compound, symmetry, case, experiment, theory, result
NiTa2O6 (nickel tantalate), No. 2, under biaxial strain of +2% in the (001) plane, -, PBEsol, cell length a 5.079 angstrom; length of lattice vector b 7.529 angstrom; lattice parameter c 9.047 angstrom; ρ 7.649 g/cc; ⟨d_NN⟩ 1.850 angstrom; minimum first-shell distance around Ta 1.775 angstrom
rhombohedral BiAlO3, -, -, "a = 5.375, c = 13.391 Å (powder), density = 8.201 g/cm³ (perovskite, from unit-cell volume)", PBEsol, cell length a 5.374 angstrom; lattice parameter c 13.30 angstrom; ρ 8.505 g/cc; ⟨d_NN⟩ 1.974 angstrom; minimum first-shell distance around Al 1.886 angstrom; longest Al bond length in the first coordination shell 1.971 angstrom